{"formula": "tetragonal ordered Cd0.2Hg0.8Te", "sg": "#82", "xc": "LDA", "volume [Å³ per atom]": 32.6}
{"formula": "rhombohedral ordered Si0.2Ge0.8", "sg": "#166", "case": "at 4.5 GPa", "xc": "GW (G₀W₀@HSE06)", "calculated band gap [eV]": 0.93, "lab value": "Si0.2Ge0.8 (diamond, random alloy, Fd-3m) at ambient pressure: band gap = 0.85 eV (300 K)"}